DFT results

| formula | symmetry | method | remark | result | expt. |
|---|---|---|---|---|---|
| KLiTe | P4/nmm, tetragonal | DFT-PBE | - | formation energy -1.09 eV/atom | - |
| NbNi2Be | R-3m | DFT-r2SCAN | - | density 7.91 g/cm³; energy above competing phases 44 meV/atom; cohesive energy 5.18 eV/atom; states at Fermi level 0.78 per eV per atom | - |
| LaOsIrB2 | C2/c | DFT-r2SCAN | - | density 11.73 g/cm³; energy above competing phases -37 meV/atom; cohesive energy 7.03 eV/atom; states at Fermi level 0.21 per eV per atom | - |
| ScV2Si2 | I4/mmm, tetragonal | DFT-PBE | - | magnetic moment 0.00 μB/atom | - |
| YPtIn4 | Cmcm, orthorhombic | the RPA on formation and cohesion (on PBEsol's orbitals) | from fcc In | formation energy by the RPA -0.55 eV per atom | - |
| SrSn4 | Cmcm | DFT-PBE | - | density 6.32 g/cm³; energy above competing phases 1 meV/atom; cohesive energy 3.18 eV/atom; states at Fermi level 0.53 per eV per atom | - |
| Na3Fe2N4 | P-1, triclinic | DFT-r2SCAN | - | volume 13.5 Å³/atom | - |
| MgGeO3 ilmenite | - | AFQMC on cohesion (with the RPA's size correction) | - | cohesive energy by AFQMC 5.17 eV per atom; share of the cohesive energy that comes from correlation 38 % | - |
| LiYSe2 | R-3m, rhombohedral | DFT-HSE06 | - | calculated band gap 2.40 eV | - |
| MgCu2Au5 | P4/mmm, tetragonal | DFT-r2SCAN | - | volume 15.9 Å³/atom | - |
| K2PdF6 | P-3m1 | DFT-r2SCAN | - | calculated band gap 2.61 eV | - |
| Li2V3F8 | R-3m, rhombohedral | r2SCAN+rVV10 | - | formation energy -3.04 eV/atom | - |
| La2ZnNiO6 | R-3, rhombohedral | r2SCAN+U | - | calculated band gap 1.26 eV | - |
| TlNiBrCl2 | I4/mcm, tetragonal | r2SCAN+U+rVV10 | - | largest atomic moment 1.63 μB; magnetisation 0.00 T; lead of parallel spins over the best other order -119 meV per magnetic atom | - |
| La(OH)3·H2O | P21, monoclinic | r2SCAN+D4 | - | magnetic moment 0.00 μB/atom | - |
| Li3Cu2SbO6 | C2/m, monoclinic | DFT-r2SCAN | - | largest atomic moment 0.66 μB; magnetisation 0.00 T; lead of parallel spins over the best other order -2 meV per magnetic atom | - |
| AgMoF8 | P4/n, tetragonal | r2SCAN+U | - | formation energy -2.14 eV/atom | - |
| VPd2 | Immm, orthorhombic | DFT-r2SCAN | - | largest atomic moment 1.56 μB; magnetisation 0.00 T; size of the spin polarisation at Fermi level 0.0 %; lead of parallel spins over the best other order -119 meV per magnetic atom | - |
| BaCu2ThSe4 | C2/m, monoclinic | r2SCAN+rVV10 | - | calculated band gap 0.99 eV | - |
| Gd4CO4 | R-3m | DFT-PBE | - | density 8.49 g/cm³; cohesive energy 6.50 eV/atom | - |
| NiI2 | Fd-3m | r2SCAN+rVV10 | - | largest atomic moment 1.40 μB; magnetisation 0.00 T; lead of parallel spins over the best other order -9 meV per magnetic atom | NiI2 (R-3m): ordered moment = 1.6 μB (for Ni, at 4.2 K) |
| SrLaTiO4 | C2/m, monoclinic | DFT-r2SCAN | - | formation energy -3.38 eV/atom | - |
| BaCoO3 | Pbcm, orthorhombic | r2SCAN+U | - | largest atomic moment 2.85 μB; magnetisation 0.00 T; lead of parallel spins over the best other order -227 meV per magnetic atom | BaCoO3 (hexagonal, chains of face-sharing CoO6 octahedra, P63/mmc): ordered moment = 0.53 μB (for Co, neutron powder diffraction) |
| Sn3O4 | P21/c, monoclinic | r2SCAN+rVV10 | - | volume 16.1 Å³/atom | - |
| Rb2SnBr4 | Cmce, orthorhombic | r2SCAN+rVV10 | - | density 3.69 g/cm³; energy above competing phases 42 meV/atom; cohesive energy 3.06 eV/atom | - |
| Mo3Zn5Al4 | I4/mmm, tetragonal | DFT-r2SCAN | - | magnetic moment 0.00 μB/atom | - |
| Cu3NbS4 | I222 | r2SCAN+rVV10 | - | formation energy -0.62 eV/atom | - |
| Sc3Ni4Si4 | Immm, orthorhombic | DFT-PBE | - | magnetic moment 0.00 μB/atom | - |
| HgIBr | Cm, monoclinic | r2SCAN+D4 | - | formation energy -0.44 eV/atom | - |
| MgZnTaN3 | C2/m, monoclinic | DFT-HSE06 | - | formation energy -0.80 eV/atom | - |
| KCdCl3 | Pnma | DFT-PBE | - | density 3.13 g/cm³; energy above competing phases -9 meV/atom; cohesive energy 2.68 eV/atom | density = 3.33 g/cm³ (E24) |
| LiMnN | F-43m, cubic | DFT-r2SCAN | - | largest atomic moment 3.74 μB; magnetisation 0.00 T; lead of parallel spins over the best other order -404.5 meV per magnetic atom | - |